| compound | space group | system | method | remark | result | expt. |
|---|---|---|---|---|---|---|
| TmAl3B4O12 | R32 | N-on-O substitution (site 1 of 3), 1 out of 24 | GGA-PBEsol | - | a 9.313 angstrom; c 7.226 angstrom; average distance from the dopant site to its nearest neighbor 1.430 angstrom; lattice volume change on a per-atom basis 0.628 % | - |
| VNbO4 | C2/m | - | r2SCAN+D3(BJ)-ATM | - | net spin moment 0.3 Bohr magnetons per atom | - |
| V2W | Fd-3m | Mn-on-vanadium substitution, 1 out of 16 | r²SCAN | - | ΔE_sub 0.4 eV | - |
| SrAu2SnSe4 | I222 | - | HSE12s | - | calculated band gap 1.0 eV | - |
| SnGe7Se3Te5 | Pm | neutral Ge-site vacancy (site 4 of 7), 32 atoms per supercell, pure elements as reference | GGA-PBEsol | - | defect formation energy 0.4 eV | - |
| tetragonal SnO | - | - | mBEEF | - | density of electronic states g(E) within roughly 0.4 eV on either side of the Fermi level 0.043 states/eV per atom | - |
| Ga2Te5 | Cmc21 | - | r²SCAN | doubtful: it includes the strain energy of another functional's geometry | heat of formation -0.3 eV atom⁻¹ | - |
| Rb2P2MnS6 | P21/c | (010) surface, 18.3 Å film | GAM | - | calculated band gap 2.0 eV | - |
| Heusler TiCu2In | Fm-3m | neutral antisite Ti on the In sublattice, 32 atoms per supercell, pure elements as reference | r²SCAN | - | defect formation energy 0.5 eV | - |
| Rb2H2SeO2Cl4 | Cmc21 | - | HSE | - | calculated largest Eg near the Fermi energy 3.772 eV; calculated gap between the highest occupied and lowest unoccupied levels 3.772 eV | - |
| Ba2As | I4/mmm | (100)-oriented surface, 4.9 Å thick film | GGA-PBEsol | - | γ_surf 0.3 J m⁻² | - |
| Co3Zn | R-3m | - | HSEsol | - | density of electronic states g(E) within roughly 0.2 eV on either side of the Fermi level 0.368 states/eV per atom; electron spin polarization in an energy window around EF -42.50 %; maximum atom-resolved spin moment 2.004 Bohr magnetons | - |
| SrTeO4 | P2/c | - | TPSS | - | electron effective mass 0.52 mₑ | - |
| AgGaO2 | Pna21 | - | GGA-PBEsol | - | average volume per atom 13 Å^3/atom | volume = 13.59 Å³/atom (293 K, diffraction) |
| NaAuO2 | P21/m | K-on-Na substitution, 1 out of 8 | revTPSS | doubtful: it includes the strain energy of another functional's geometry | ΔE_sub 0.0 eV | - |
| BaCa2Zn11 | Immm | - | SG4 | - | density of electronic states g(E) within roughly 0.4 eV on either side of the Fermi level 0.356 states/eV per atom; energy of mixing ΔE_mix (reference states: Ca3Zn11 and Ba3Zn11, both in space group Immm) -13.39 meV atom⁻¹ | - |